Computed values

Q: What does PET-MAD-S 1.6 (machine-learned potential) give for La4Pd2Zn2BC (I4/mmm) (+2.4% uniaxial strain along [100]) (remark: without LO-TO splitting)?
A: The top zone-centre optical mode is 762 cm^-1.

Q: What does PET-OMAD-S (machine-learned potential) give for Al3Ga2InSb6 (No. 25)?
A: The cell volume per atom is 29.8 Å3/atom.

Task: estimate the HSE06 result for V2RhC (R-3m).
Answer: D(E) averaged from about 0.2 eV below to about 0.2 eV above E_F 0.573 states/eV per atom and average v_F 4.146 10⁵ m/s

Task: estimate the PET-OMat-S (machine-learned potential) result for CuFeNi2 (No. 123).
Answer: compression modulus 162 GPa

Task: estimate the BEEF-vdW result for AgGa2LiTe4 (No. 121).
Answer: ΔE_f -0.44 eV/atom

Task: estimate the DSH+SOC result for LT-GePtTi ((110)-plane biaxial strain: -1.5%).
Answer: calculated VBM–CBM gap 1.27 eV

Q: What does MS-B86bl give for Ca2YZn3 (P4/mmm)?
A: The cell volume per atom is 24.5 Å3/atom.

Task: estimate the LDA (VWN) result for GeMoY (No. 129).
Answer: magnetic moment 0.00 μ_B/atom

Task: estimate the r2SCAN+D3(BJ)-ATM result for CsKAg2ZrS4 (P2) (+2.4% biaxial strain in the (010) plane, other dimensions held).
Answer: E_strain 5.909 meV atom⁻¹ and mean in-plane stress σ_∥ (positive = tensile) 1.333 GPa

Q: What does optB86b-vdW give for MgHg4STe4 (Imm2)?
A: The calculated VBM–CBM gap is 0.00 eV.

Q: What does LC-ωPBE give for AlSbTeZn (No. 160) (uniaxial strain ε = -2% along [1-100])?
A: The calculated direct band gap is 6.315 eV.

Task: estimate the AM05 result for CoSiTi (No. 186).
Answer: ΔE_f -0.81 eV/atom

Q: What does HSE06 give for Al6Cu2Pt3Rh (No. 107) ((001)-plane biaxial strain: -2%)?
A: The calculated VBM–CBM gap is 0.00 eV.

Task: estimate the r2SCAN result for ScSbS2 (P1).
Answer: cell volume per atom 25.4 Å3/atom

Q: What does r2SCAN give for K2SnCl2I4 (C2/m)?
A: The cell volume per atom is 37.9 Å3/atom.

Task: estimate the MACE-MPA-0 (machine-learned potential) result for Au5Cr (No. 65) (ε_biax = -2.25% in the (001) plane, all other strains zero).
Answer: highest phonon frequency at q = 0 for the cell used in the calculation 192.2 cm^-1, E_strain 17.23 meV atom⁻¹ and mean in-plane stress σ_∥ (positive = tensile) -7.391 GPa

Q: What does SevenNet-l3i5 (machine-learned potential) give for CoTa3W2 (No. 123)?
A: The ΔE_f is -0.15 eV/atom.

In the lab, unstrained CuGaO2 (R-3m) shows a volume of 11.32 Å³/atom (diffraction).
Q: What does PBEsol give for delafossite copper gallium oxide ((10-10)-plane biaxial strain: -0.5%)?
A: The cell volume per atom is 10.8 Å3/atom.

Q: What does EAM (force field) give for Ag3AuTa6 (No. 38) (remark: doubtful: it relaxed to a cell whose proportions differ from the given one's by over 8%)?
A: The cell volume per atom is 18.2 Å3/atom.

Task: estimate the r2SCAN result for As4BeCdSn2 (No. 121).
Answer: unit cell dimension a 5.901 angstrom, lattice parameter c 11.49 angstrom, calculated density 5.464 g/cm^3, nearest-neighbor distance averaged over all atoms 2.406 angstrom and mean nearest-neighbor distance d_NN(As) 2.269 angstrom

Experimentally, unstrained Fe0.2Ni0.8 (alloy, Fm-3m) has a saturation moment per atom of 1.03 μB (magnetisation).
Q: What does HSE06 give for FeNi4 (No. 71) ((100)-plane biaxial strain: +1.5%)?
A: The magnetic moment is 1.31 μ_B/atom.

Task: estimate the SCAN+rVV10 result for HfMg10Zr (No. 12).
Answer: ΔE_f 0.08 eV/atom

Task: estimate the PET-MAD-S 1.6 (machine-learned potential) result for Fr2Ga2Bi2O (C2/m).
Answer: cell volume per atom 33.9 Å3/atom

Q: What does r2SCAN give for wurtzite AlP (P63mc) (-1.6% biaxial strain in the (0001) plane) (remark: without LO-TO splitting)?
A: The top zone-centre optical mode is 454 cm^-1.

Task: estimate the LDA result for Ba5Se4SrTe2 (No. 12).
Answer: calculated VBM–CBM gap 1.56 eV

Q: What does PET-OMat-S (machine-learned potential) give for Cu6IrRh (No. 123)?
A: The cell volume per atom is 12.5 Å3/atom.

Task: estimate the r2SCAN result for LiGaSnS4 (I-4).
Answer: calculated density 3.274 g/cm^3, nearest-neighbor distance averaged over all atoms 2.325 angstrom, unit cell dimension a 5.680 angstrom, lattice parameter c 10.18 angstrom and average distance from the Li site to its 4 nearest neighbors 2.456 angstrom

Task: estimate the r2SCAN+D4 result for Li2O4Rb2Th (No. 12) (remark: doubtful).
Answer: directional harmonic mean hole mass ⟨1/m_h*⟩⁻¹ 3.272 m_e

Task: estimate the HISS+SOC result for Al2As2BSb (No. 44).
Answer: calculated VBM–CBM gap 1.63 eV

Task: estimate the PBEsol result for Mg2SiZn (No. 38) (remark: without LO-TO splitting).
Answer: top zone-centre optical mode 325 cm^-1

Task: estimate the r2SCAN result for C3Si2Ti (No. 25) (remark: doubtful).
Answer: directional harmonic mean hole mass ⟨1/m_h*⟩⁻¹ 0.985 m_e

Task: estimate the HSE06 result for AgCu4Li5 (No. 65).
Answer: ΔE_f -0.04 eV/atom